Computed values

Calculations on CaPdF6 (Fm-3m) (+3% biaxial strain in the (111) plane, other dimensions held) with PBEsol yield a low-frequency dielectric constant of 6. With PBEsol, we obtain for Cd$_5$S$_4$Te (I$\bar{4}$) (remark: doubtful) a low-frequency dielectric constant of 11. Calculations on tetragonal lanthanum oxide fluoride with r2SCAN+D3(BJ) yield a low-frequency dielectric constant of 14. With r2SCAN, we obtain for PbLaSbO$_6$ (P312) (-1% equibiaxial strain in (11$\bar{2}$0)) a low-frequency dielectric constant of 15. With r2SCAN, we obtain for FrCs2I3Cl6 (C2/m) a low-frequency dielectric constant of 8. Calculations on NaSeO$_4$ (P$\bar{1}$) with r2SCAN yield a low-frequency dielectric constant of 6. Calculations on Ag$_2$SrBaS$_2$Se (Cm) (external pressure of 1 GPa) with PBEsol (remark: doubtful) yield a low-frequency dielectric constant of 13. Calculations on ScAgSiSe$_4$ (I$\bar{4}$) with PBEsol yield a low-frequency dielectric constant of 11. Calculations on Zn$_2$Mg$_3$Te$_5$ (I$\bar{4}$m2) with r2SCAN+D3(BJ) yield a low-frequency dielectric constant of 8. Calculations on TaPO5 (P4/nmm) (at 20 GPa) with r2SCAN yield a low-frequency dielectric constant of 13. Calculations on CsKRb2Mg4P4 (I4mm) with PBEsol yield a low-frequency dielectric constant of 12. With PBEsol, we obtain for Y$_3$LaSe$_8$ (Cm) a low-frequency dielectric constant of 14. Calculations on AlZnNO (Pca2$_1$) with r2SCAN+D3(BJ) yield a low-frequency dielectric constant of 9. Calculations on 4H-zinc monosulfide (P6$_3$mc) (+2% uniaxial strain parallel to [11$\bar{2}$0]) with PBEsol yield a low-frequency dielectric constant of 9. When unstrained ZnS (F-43m) is measured, the static permittivity is 8.9 (300 K, oscillator fit to infrared reflectivity). With r2SCAN, we obtain for tellurium(VI) oxide (R$\bar{3}$c) (+3% uniaxial strain parallel to [0001]) a low-frequency dielectric constant of 13. With r2SCAN+D3(BJ)-ATM, we obtain for HgRb$_2$GeSe$_4$ (I$\bar{4}$2m) a low-frequency dielectric constant of 10.